14H-SiC (space group P3m1) by EDIP (force field) -> mean atomic volume 10.4 A^3/atom; vs experimental value: volume 10.35 Å³/atom (diffraction)
CaZn$_2$Cu$_3$ (space group Cmmm), +3% uniaxial strain along [100] by PW91 -> uniaxial normal stress (compression negative) 2.954 GPa